| compound | symmetry | system | method | remark | result | expt. |
|---|---|---|---|---|---|---|
| 2H-TaS2 | - | isolated sheet, 1 layer | r²SCAN | - | electron work function 6.04 eV | TaS2 (P63/mmc): work function 5.6 eV |
| Na2HCl | R-3m | S_Cl, under -0.8% of biaxial strain in the (0001) plane ({111} on the underlying cubic axes), 1 in 7 | PBEsol | - | a 3.692 Å; c 18.54 Å; mean distance between the dopant and its 6 nearest neighbours 2.759 Å; relative change in volume per atom 0.767 % | - |
| spinel CdAl2Se4 | - | - | LDA | - | ΔHf -0.78 eV/atom | - |
| TiNbO4 | I-4m2 | (100) surface plane, 7.8 Å film | RPBE | - | density of states N(E) averaged over approximately EF ± 0.2 eV 0.171 states/eV per atom | - |
| ScCo6InN2 | P4/mmm | - | PBEsol | - | density of states N(E) averaged over approximately EF ± 0.4 eV 0.748 states/eV per atom; spin polarization near EF -25.40 %; maximum spin magnetic moment on a single atom 0.909 μB | - |
| WSSe | P-3m1 | Br substituting for Se, 1 in 8 | MS2 | doubtful: it includes the strain energy of another functional's geometry | energy of substitution 1.73 eV | - |
| C14 ScRu2 | - | neutral Va_Ru (site 2 of 2), 36-atom cell, Ru-rich | r²SCAN | doubtful: it includes the strain energy of another functional's geometry | defect formation enthalpy ΔHf 2.73 eV | - |
| Zr2AlC MAX phase | P63/mmc | neutral Al-on-Zr antisite, 32-atom cell, from the pure elements | PBEsol | - | defect formation enthalpy ΔHf 2.10 eV | - |